DFT results

| compound | space group | system | functional | remark | magnetic moment [μ_B/atom] | experiment |
|---|---|---|---|---|---|---|
| ZrTiBi2Br2 | - | 2D form | DFT-LDA | doubtful | 0.00 | - |
| AlNbCo6 | P4/mmm | - | DFT-LDA | - | 0.15 | - |
| LiScCoF6 | P42nm | - | r²SCAN | - | 0.33 | - |
| K6MnO4 | P63mc | spins alternating (0001) planes | GGA-PBEsol | - | 0.00 | - |
| Cr2As | P4/nmm | biaxial ε∥ = +1%, (001) plane | DFT-LDA | - | 0.00 | - |
| Sr3CaCr4O12 | Pm | - | PBE+U | - | 0.00 | - |
| Eu3Rh8C6 | Fmmm | - | PBE+U | - | 1.24 | - |
| MnCuTe2 | P-3m1 | on the lattice of MnFeTe2 | r²SCAN | - | 1.02 | - |
| rutile FeF2 | P42/mnm | +2% uniaxial strain along [100], other dimensions held | r2SCAN0 | - | 0.00 | FeF2 (amorphous): saturation moment per atom = 1.3 μB (film, approximate; saturated at high field, below 21 K, magnetization) |
| Co2NiAl3 | P-3m1 | - | TPSS | - | 0.22 | - |
| V2HfCN2 | I4/mmm | in the unit cell of Zr2HfCN2 | GGA-PBEsol | - | 0.42 | - |
| TaVO4 | P-421m | - | PBE+U | - | 0.33 | - |
| Cs2TlMnCl6 | Fm-3m | - | GGA-PBEsol | - | 0.40 | - |
| FeBr2 (ferrous bromide) | - | 2D form | optB88-vdW | - | 1.33 | - |
| K2NaNi2O4 | C2/c | - | r²SCAN | - | 0.11 | - |
| SbVP2Cl2 | P-6m2 | in the unit cell of SbVP2Br2 | PBE+D3(BJ) | - | 0.04 | - |
| MoCo | Pm-3m | - | GGA-PBEsol | not the ground state | 0.90 | - |
| Fe2AlB2 | Cmmm | - | LDA (VWN) | - | 0.48 | net moment = 0.48 μB/atom (at 2 K, by magnetometry, on a single crystal) |
| ZnMnNiO4 | Imma | - | GGA-PBE | - | 0.14 | ZnMnNiO4 (spinel, Fd-3m): saturation moment per atom = 0.124 μB |
| Sr2VPtO6 | P4/mmm | - | DFT-LDA | - | 0.00 | - |
| PbCr2SnO6 | P4mm | - | r²SCAN | - | 0.40 | - |
| Ti3VO8 | Cmmm | input structure: orthorhombic Cmmm, polymorph 1 | GGA-PBE | - | 0.08 | - |
| CoIrAl2 | P4/mmm | - | r²SCAN | - | 0.10 | - |
| CoNi3B2 | Fmm2 | +1% axial strain in the [001] direction | GGA-PBEsol | - | 0.11 | - |
| Fe3Ni2 | Immm | - | GGA-PBE | - | 1.80 | Fe0.6Ni0.4 (alloy, Fm-3m): saturation moment per atom = 1.78 μB (magnetisation) |
| breathing pyrochlore CuGaCr4S8 | - | - | DFT-LDA | - | 0.84 | - |
| Ca2CdNiO6 | P4/mmm | on the lattice of Ca2CuNiO6 | BLYP | - | 0.06 | - |
| TiTaCo8Cu2 | R3m | -3% axial strain in the [0001] direction | r²SCAN | doubtful | 0.85 | - |
| Cu4CoPtNi2 | P4/mmm | - | vdW-DF | - | 0.30 | - |
| Rb2MnS2 | Ibam | - | rVV10 | - | 1.00 | - |
| Rb2MnTe2 | Ibam | - | r2SCAN+rVV10 | - | 1.00 | - |
| MnZn3 | P4/mmm | biaxial ε∥ = +1.6%, (001) plane | GGA-PBE | - | 0.00 | - |